First-principles data

| Formula | Symmetry | Case | Theory | Result | experiment |
|---|---|---|---|---|---|
| Li5F3Cl2 | R-3m | at 6 GPa | PET-OMAD-S+D3(BJ) (machine-learned potential) | volume 9.8 Å3/atom | - |
| BaNb2V2O11 | R-3m | - | r²SCAN | largest single-site spin moment (m_max) 0.000 μB | - |
| ordered Si0.125Ge0.875 | #25 | - | DFT-LDA | formation energy per atom 0.02 eV per atom | - |
| ScSbSe2Te | - | freestanding sheet | GGA-PBEsol | mean nearest-neighbour distance 2.754 Å; separation of the outermost nuclei along the surface normal 6.726 Å; unit-cell edge length a 4.019 Å; average of the 6 shortest interatomic distances from the Sc site 2.816 Å | - |
| Li2NiGaF7 | #46 | - | r²SCAN | magnetic moment 0.00 μB per atom | - |
| Cs2CuAlCl6 | Fm-3m | - | GGA-PBEsol | formation energy per atom -1.55 eV per atom | - |
| SiC (silicon carbide) | #187 | - | GFN1-xTB (tight binding) | bulk modulus 198 GPa | SiC (zinc-blende (B3, 3C), F-43m): bulk modulus 228 GPa (powder, 300 K, in situ synchrotron XRD) |
| Hf5MoCN5 | #156 | under 8 GPa | r²SCAN | electronic DOS in a window of about ±0.4 eV centered on the Fermi energy 0.330 states/eV per atom | - |